Calculated properties

## ZnCd3S3Se (space group P3m1), at 1 GPa
r2SCAN results
lattice constant a: 4.077 Å
lattice constant c: 13.52 Å
density: 4.930 g/cm³
mean distance to the nearest neighbour: 2.488 Å
mean distance from the Zn site to its 4 nearest neighbours: 2.438 Å

## Sr1 Zn3 (space group R-3m)
PBEsol results
resistivity at 300 K: 16.9 μΩ cm

## Cd2 Mg1 Te4 Zn1 (space group Amm2)
r2SCAN results
density: 5.168 g/cm³
mean distance to the nearest neighbour: 2.735 Å
lattice constant a: 4.537 Å
lattice constant b: 9.098 Å
lattice constant c: 12.84 Å
mean distance from the Te site to its 4 nearest neighbours: 2.783 Å

## Cd2SnSe3S (space group Cm)
PBEsol results
volume: 28.0 Å³/atom

## In6 Nb1 Sb1 Te4 (space group C2/m)
PBEsol results
density of states within about 0.4 eV of the Fermi level: 0.504 states/eV per atom
shear modulus (Hill average): 14.46 GPa
Young's modulus (Hill average): 39.03 GPa
Poisson's ratio (Hill average): 0.349
longitudinal speed of sound in a polycrystal: 2.963 km/s
transverse speed of sound in a polycrystal: 1.427 km/s

## Br6 Li2 Rb1 Sb1 (space group R-3), +1.6% (0001) biaxial strain
vdW-DF-cx results
lowest optical phonon at the zone centre (negative if imaginary): 42.98 cm⁻¹

## K2HgBr2Cl2 (space group C2/m)
r²SCAN+D3(BJ)-ATM results
remark: doubtful
hole mass (harmonic mean over directions): 1.448 m_e

## Cd1 Co1 Mg2 Zn2 (space group C2/m)
PET-OMat-S (machine-learned potential) results
bulk modulus: 73 GPa

## Al4 As1 N2 P1 (space group I-4)
r²SCAN+D3(BJ)-ATM+SOC results
volume: 14.9 Å³/atom

## BaBiSe3 (space group C2/m)
LDA results
formation energy: -1.03 eV/atom

## ScPdAg (space group Cmcm), +1.5% shear strain between [010] and [100]
PET-MAD-S 1.6 (machine-learned potential) results
remark: without LO-TO splitting
highest zone-center phonon: 222 cm-1

## MgZn5Se2Te4 (space group P3m1)
PET-OMAD-S (machine-learned potential) results
remark: without LO-TO splitting
highest zone-center phonon: 274 cm-1

## B1 In1 N2 (space group P-4m2), [001] axis strained uniaxially by +3%
HSE06 results
calculated band gap: 1.73 eV

## δ-AuSn
HISS results
calculated band gap: 0.00 eV
experimental value: band gap = 0 eV (B8_1, a metal, no gap)

## B1 Ga2 N1 P2 (space group Cm)
HSE06 results
formation energy: -0.35 eV/atom

## Cd5SSe4 (space group I-4m2)
PBEsol results
calculated smallest direct gap: 0.555 eV

## Hg1 Pb2 Sn3 Te6 (space group Cm)
vdW-DF-cx results
density of states within about 0.4 eV of the Fermi level: 0.273 states/eV per atom

## Br4 K1 Rb1 Tl2 (space group P2/m)
HSE06 results
calculated band gap: 4.15 eV

## Rb3KBr4F4 (space group Amm2)
HSE06 results
bulk modulus: 19 GPa

## Ba2ZnWO6 (space group Fm-3m), +3.6% biaxial strain in the (110) plane
BLYP results
volume: 15.2 Å³/atom
experimental value: unstrained Ba2ZnWO6 (Fm-3m): volume = 13.37 Å³/atom (diffraction)

## chalcopyrite CuBSe2 (space group I-42d)
r²SCAN0 results
volume: 16.8 Å³/atom

## As1 Nb3 Si5 (space group C2)
rev-vdW-DF2 results
volume: 15.1 Å³/atom

## Cd1 Pb4 Te5 (space group I4/m)
HSE06 results
electron effective mass: 0.17 m_e

## MnCrAl (space group P4/nmm)
HSE06 results
calculated band gap: 0.00 eV

## C1 Si3 (space group Imm2), -4.5% biaxial strain in (001), no Poisson relaxation
r2SCAN results
remark: without LO-TO splitting
highest zone-center phonon: 726 cm-1

## Al1 K1 S2 (space group C2)
PET-MAD-S 1.6 (machine-learned potential) results
formation energy: -1.51 eV/atom

## Sc1 Sr1 Zn4 (space group Pmmm)
HSE06 results
calculated band gap: 0.00 eV

## YHfIrZn (space group F-43m)
r²SCAN-L results
volume: 19.3 Å³/atom

## TaPtCu (space group P-6m2)
EAM (force field) results
remark: without LO-TO splitting
highest zone-center phonon: 197 cm-1

## BaMgCdGe2 (space group F222)
HSE06 results
calculated band gap: 0.00 eV

## Ge6 O8 Si1 (space group F-43m), keeping the Sn6SiO8 lattice
MS-B86bl results
calculated band gap: 3.08 eV

## Ag1 As2 Cu1 Sr2 (space group P-6m2)
r2SCAN results
lowest optical phonon at the zone centre (negative if imaginary): 68.34 cm⁻¹